Crystal, Symmetry, Case, Functional, Remark, Result, measured
rhombohedral Ti4WC5, No. 166, -, GGA-PBEsol, -, density of states within about 0.2 eV of the Fermi level 0.244 states/eV per atom, -
hexagonal GeSnO4, No. 173, -, GGA-PBE, -, electron effective mass 0.45 electron masses, -
tetragonal Ru2Cu, No. 123, -, GGA-PBE, -, density of states within about 0.2 eV of the Fermi level 1.526 states/eV per atom; mean Fermi velocity 3.729 10⁵ m/s, -
trigonal Ge2InGaTe5, No. 156, -, DFT-LDA, -, volume 26.9 Å³ per atom, -
tetragonal FePtCo6, No. 123, -, MACE-MPA-0 (machine-learned potential), -, bulk modulus 189 GPa, -
trigonal ZrCrN2, No. 164, on the lattice of ZrMoN2, HSEsol, -, computed band gap 0.00 eV, -
In8N7As, Fmm2, -, GFN1-xTB (tight binding), -, volume 18.2 Å³ per atom, -
YBr, P-3m1, on the lattice of YI, r2SCAN meta-GGA, -, density of states within about 0.2 eV of the Fermi level 1.499 states/eV per atom; mean Fermi velocity 1.775 10⁵ m/s, -
orthorhombic Ge2CO6, No. 21, -, GGA-PBE, doubtful, mean distance from the Ge site to its 4 nearest neighbours 1.767 Å, -
delta-HAlO2, No. 31, -, HSE06@PBE, -, computed smallest direct gap 7.875 eV, -
Al8P3As5, Pm, -1.2% uniaxial strain along [001], GGA-PBEsol, doubtful, mean electronic relative permittivity 9.037; long-wavelength refractive index (mean over directions) 3.006, -
trigonal Ga2NP, No. 156, -, PET-MAD-S 1.6 (machine-learned potential), -, formation energy -0.31 eV per atom, -
monoclinic lutetium orthoniobate, No. 4, -, MACE-MPA-0 (machine-learned potential), -, volume 12.0 Å³ per atom, -
fcc metallic rhodium, -, -, GGA-PBE, -, density of states within about 0.2 eV of the Fermi level 1.374 states/eV per atom; mean Fermi velocity 5.885 10⁵ m/s; shear modulus (Hill average) 155.0 GPa; Young's modulus (Hill average) 387.8 GPa; elastic constant C11 416.3 GPa; elastic constant C12 180.9 GPa, "shear modulus = 147 GPa (fcc, 298 K, annealed), Young's modulus = 378.93 GPa (polycrystal, 298 K), C11 = 412.6 GPa (single crystal, 300 K), C12 = 194 GPa (single crystal)"
cubic perovskite BaMoO3, Pm-3m, -2% biaxial strain in the (110) plane, GGA-PBEsol, -, computed band gap 0.00 eV, -
cubic perovskite potassium trifluoromagnesate, -, -0.5% biaxial strain in the (110) plane, RPBE, without LO-TO splitting, highest zone-center phonon 392 cm⁻¹, "unstrained KMgF3 (Pm-3m): highest zone-centre phonon = 456.7 cm⁻¹ (single crystal, infrared reflectivity at room temperature)"
orthorhombic MgCoF4, No. 65, -, PBEsol+U, -, volume 11.2 Å³ per atom, -
rhombohedral ScAlIn2O6, No. 146, -1.5% uniaxial strain along [0001], PBEsol0, -, computed smallest direct gap 4.856 eV, -
SnSiC2, R3m, -, GGA-PBEsol, -, computed band gap 0.88 eV, -
SnGeBi4Te8, -, "sheet, +2.4% biaxial strain in its plane", GGA-PBE, -, computed band gap 0.52 eV, -
monoclinic KSbS2, No. 15, -, r2SCAN meta-GGA, -, volume 29.8 Å³ per atom, -
LiGaO2, P4/mmm, +0.8% uniaxial strain along [001], SevenNet-l3i5+D3(BJ) (machine-learned potential), -, volume 8.4 Å³ per atom, unstrained LiGaO2 (Pna21): volume = 10.75 Å³/atom (diffraction)
tetragonal SnSi3, No. 115, -, PET-OMAD-S (machine-learned potential), -, lowest optical phonon at the zone centre (negative if imaginary) 84.48 cm⁻¹, -
rhombohedral MgCdScGa3O8, No. 160, on the lattice of MgCdAlGa3O8, GGA-PBEsol, -, electron effective mass 0.29 electron masses, -